Calculated properties

antifluorite Rb2S [Fm-3m]
functional: PET-OMat-S (machine-learned potential)
mean atomic volume: 40.1 Å^3/atom
expt.: volume 37.31 Å³/atom (diffraction)

mercury zirconium hydride (HgZrH6) [R-3m]
functional: PET-MAD-S 1.6 (machine-learned potential)
mean atomic volume: 8.0 Å^3/atom

TiSiC2 [P6_3mc]
functional: DFT-PBE
mean atomic volume: 11.8 Å^3/atom

intermetallic PtAu [Pm-3m]
functional: RPBE
mean atomic volume: 17.2 Å^3/atom

cadmium sulfide (CdS) [P6_3mc]
functional: PET-OMAD-S (machine-learned potential)
mean atomic volume: 24.7 Å^3/atom
expt.: CdS (F-43m): volume 24.81 Å³/atom (diffraction)

intermetallic CoPd3Ni2 [C2/m], uniaxial strain ε = -1.5% along [001]
functional: SevenNet-l3i5 (machine-learned potential)
mean atomic volume: 13.4 Å^3/atom

titanium hafnium tantalum silicide (TiHf2TaSi4) [Pmmm]
functional: DFT-PBE
mean atomic volume: 16.5 Å^3/atom

LaYBr3Cl3 [P-6], (0001) in-plane biaxial strain of +2.25%
functional: PET-MAD-S 1.6 (machine-learned potential)
mean atomic volume: 28.1 Å^3/atom

Ag [P6/mmm]
functional: CHGNet 0.3.0 (machine-learned potential)
mean atomic volume: 18.3 Å^3/atom
expt.: Ag (Fm-3m): volume 17.05 Å³/atom (293 K, diffraction)

ordered Zn0.5Hg0.5S [P-4m2], uniaxial strain ε = +1.5% along [100]
functional: DFT-PBE
mean atomic volume: 23.7 Å^3/atom

monoclinic Na2CO3, (010) in-plane biaxial strain of +2%
functional: PET-MAD-S 1.6 (machine-learned potential)
mean atomic volume: 11.5 Å^3/atom
expt.: unstrained Na2CO3 (C2/m): volume 11.52 Å³/atom (diffraction)

NbSSe [P-3m1]
functional: GFN1-xTB (tight binding)
mean atomic volume: 17.1 Å^3/atom

β-Si3N4, (0001) in-plane biaxial strain of +1.5%
functional: PET-OMat-S+D3(BJ) (machine-learned potential)
mean atomic volume: 10.7 Å^3/atom
expt.: unstrained Si3N4 (P63/m): volume 10.39 Å³/atom (200 K, diffraction)

tantalum iridium oxide (TaIrO4) [P2_1/c], at a pressure of 5 GPa
functional: DFT (r2SCAN)
mean atomic volume: 10.1 Å^3/atom

magnesium bromide (MgBr2) [P4_2/mnm]
functional: PET-MAD-S 1.6+D3(BJ) (machine-learned potential)
mean atomic volume: 26.1 Å^3/atom

TaSn3Se8 [P2/m]
functional: r2SCAN+D3(BJ)
mean atomic volume: 25.8 Å^3/atom

ordered NiGe0.25Si0.75 [P2_1], at a pressure of 2 GPa
functional: MACE-MPA-0 (machine-learned potential)
mean atomic volume: 12.3 Å^3/atom

ordered W0.5Mo0.5S2 [P-6m2], (0001) in-plane biaxial strain of +3%
functional: PET-OMat-S+D3(BJ) (machine-learned potential)
mean atomic volume: 18.4 Å^3/atom

Ta5HfC3Si3 [Cm], (001) in-plane biaxial strain of -2%
functional: DFT-PBEsol
mean atomic volume: 13.6 Å^3/atom

beta-Ge3N4 [P6_3/m], (0001) in-plane biaxial strain of -1%
functional: DFT-PBE
mean atomic volume: 12.7 Å^3/atom

NaYBi6 [P4/mmm]
functional: revPBE
remark: doubtful: it relaxed to a cell whose proportions differ from the given one's by over 8%
mean atomic volume: 31.8 Å^3/atom

yttrium nickel germanide (YNi2Ge2) [I4/mmm]
functional: DFT-PBE
mean atomic volume: 16.3 Å^3/atom

Ni5AgF12 [Cmmm]
functional: PBE+U
mean atomic volume: 12.1 Å^3/atom

platinum germanide (Pt3Ge2) [Cmcm], uniaxial strain ε = +1.2% along [010]
functional: SevenNet-0 (machine-learned potential)
mean atomic volume: 16.7 Å^3/atom
expt.: unstrained Pt3Ge2 (Pnma): volume 15.83 Å³/atom (diffraction)